Computed values

Compound & Space group & System & Theory & Remark & Computed band gap E$_g$ [eV] & measured \\
\hline
CrMn$_2$Te$_3$ & C2/m & - & PBE & - & 0.00 & - \\
HfWO5 & I4mm & - & PBEsol & - & 1.48 & - \\
Cs$_2$SnGeBr$_6$ & P4/m & - & LDA & - & 0.22 & Cs2SnGeBr6 (alloy, Pm-3m): band gap = 1.9 eV (diffuse reflectance) \\
MoTeSe & R3m & +2% biaxial strain in the (0001) plane & GW (G0W0@PBE) & - & 0.79 & - \\
BaPb2Zr3O9 & Amm2 & +2% uniaxial strain along [100] & PBEsol & - & 3.05 & - \\
TiTaRu$_2$ & Fm$\bar{3}$m & - & LDA & - & 0.00 & - \\
Ca2ZrTiO6 & P4mm & - & PBE & - & 3.04 & - \\
Ga$_2$TeSe & P$\bar{6}$m2 & (0001) biaxial strain, ε = +2.4% & HSE06 & doubtful: the step to a band edge, which was taken from another method's bands, may not hold here & 0.00 & GaTe0.5Se0.5 (alloy, monoclinic, C2/m): band gap = 1.8 eV (nanostructure, photoluminescence) \\